vanadia (No. 5) by a learned potential, harmonic, on a structure that the potential relaxed and DFT didn't → wavenumber of the lowest-lying q = 0 optical phonon computed with an ML potential (negative for an unstable mode) 76 cm⁻¹, ML-potential frequency of the top Gamma-point phonon excluding the LO shift 982 cm⁻¹, lowest cell-doubling zone-boundary phonon frequency (MLIP, imaginary modes shown as negative) -73 cm⁻¹, largest imaginary phonon frequency from a machine-learning potential (given as negative, 0 if none) -73 cm⁻¹, maximum phonon frequency (machine-learning potential) 1042 cm⁻¹ [observed: V2O5 (Pmmn): highest zone-centre phonon = 992 cm⁻¹ (Raman spectroscopy)]